## OsTe2 (osmium telluride) (Pa-3)
B3LYP results
lattice parameter a: 6.525 Å
measured: a = 6.382 Å (pyrite type)

## Mo5Ge3 (molybdenum germanide) (P63/mcm)
vdW-DF3-opt2 results
magnetic moment: 0.0 Bohr magnetons per atom

## hexagonal Si2V
rev-vdW-DF2 results
longitudinal sound speed: 8.93 km s⁻¹
vT: 5.64 km s⁻¹
characteristic Debye temperature Θ: 791 K
measured: longitudinal speed of sound 8.76 km/s (by ultrasonic measurement), transverse speed of sound 5.54 km/s (by ultrasonic measurement), Debye temperature 560 K (calorimetric)

## ilmenite CoO3Ti
rev-vdW-DF2 results
remark: the same as without the splitting, since it is a metal in rev-vdW-DF2
maximum phonon frequency at Γ with the non-analytical term correction: 645 cm⁻¹

## Eu2W3O12 (europium tungsten oxide) (C2/c)
BLYP results
average volume per atom: 15 A^3/atom
measured: volume 13.89 Å³/atom (diffraction)

## MoPt2-type VPt2 (Immm)
PBE0 results
local spin moment on V: 1.66 μ_B

## Cl5Hg7InS6 (P-1)
rVV10 results
lattice parameter a: 7.536 Å
cell parameter along the b axis: 10.485 Å
cell parameter along the c axis: 13.944 Å
interaxial angle alpha: 108.75 degrees
crystallographic angle β: 104.90 degrees
interaxial angle gamma: 93.75 degrees

## pyrophanite (MnO3Ti) (R-3)
PBE+U results
remark: in its own antiferromagnetic order
magnetic moment: 0.0 Bohr magnetons per atom

## layered perovskite O4RuSr2 (I4/mmm)
AM05 results
magnetic moment: 0.0 Bohr magnetons per atom

## CrB-type BNb
r²SCAN results
lattice parameter a: 3.299 Å
cell parameter along the b axis: 8.744 Å
cell parameter along the c axis: 3.166 Å
measured: a = 3.298, b = 8.724, c = 3.166 Å (diffraction, on the paper's own axes)

## zircon-type LuO4P
r2SCAN+rVV10 results
shear modulus (isotropic average): 76.9 GPa
polycrystalline Young's modulus E: 200 GPa
polycrystalline Poisson's ratio ν: 0.302
C11: 321 GPa
C12: 35.2 GPa
C13: 110 GPa
measured: shear modulus 73.3 GPa (Hill average of elastic constants measured by Brillouin scattering), Young's modulus 192.1 GPa (Hill average of elastic constants measured by Brillouin scattering), Poisson's ratio 0.31 (Hill average of elastic constants measured by Brillouin scattering), C11 320 GPa (Brillouin scattering), C12 36 GPa (Brillouin scattering), C13 115 GPa (Brillouin scattering)

## β-AgI
vdW-DF3-opt2 results
average volume per atom: 35 A^3/atom
measured: volume 34.03 Å³/atom (diffraction)

## Pb7Bi4Se13 (lead bismuth selenide) (C2/m)
r²SCAN results
average volume per atom: 30 A^3/atom
measured: volume 28.43 Å³/atom (100 K, diffraction)

## AlCu2Mn Heusler alloy
r2SCAN+D3 results
local spin moment on Mn: 3.69 μ_B
measured: ordered moment 4 μB (Heusler, for Mn)

## NdB6 (neodymium boride) (Pm-3m)
LAK results
lattice parameter a: 4.144 Å
measured: a = 4.11 Å (CaB6 type (D21))

## lacunar spinel GaSe8V4 (F-43m)
PBE0 results
magnetic moment: 0.5 Bohr magnetons per atom
measured: GaSe8V4 (rhombohedral lacunar spinel, R3m): saturation moment per atom 0.06462 μB (single crystal, in a saturating field, SQUID magnetometry)

## α-P2Zn3 (P42/nmc), r²SCAN-relaxed geometry
an optimally tuned hybrid with spin-orbit coupling results
theoretical lowest direct bandgap: 1.18 eV
measured: band gap 1.5 eV (tetragonal, direct)

## OSeTh (P4/nmm)
DFT-LDA results
average volume per atom: 18 A^3/atom
measured: volume 19.10 Å³/atom (diffraction)

## hcp Gd (P63/mmc)
r2SCAN+D3 results
bulk modulus K: 39 GPa
measured: bulk modulus 37.9 GPa (α, close-packed hexagonal, 300 K)

## double perovskite Ca2InNbO6
revPBE results
remark: of the electrons alone, at long wavelengths
refraction index: 2.19
Δn: 0.0296

## CaZn2P2 (calcium zinc phosphide) (P-3m1)
HSE results
lattice parameter a: 4.038 Å
cell parameter along the c axis: 6.824 Å
measured: a = 4.038, c = 6.836 Å (trigonal P-3m1 Zintl phase, powder X-ray diffraction refinement)

## fluorite CdF2
SCAN results
C33: 192 GPa
C44: 25.5 GPa
C66: 25.5 GPa
measured: C44 22 GPa (fluorite, single crystal, 295 K)

## cubic CsPbCl3 (Pm-3m)
HSE06+D3 results
C33: 60.1 GPa
C44: 5.4 GPa
C66: 5.4 GPa
measured: C44 5.04 GPa (by ultrasound)

## EuCdGeS4 (Ama2)
HSE06+D3 results
theoretical VBM–CBM gap: 2.0 eV
measured: band gap 2.5 eV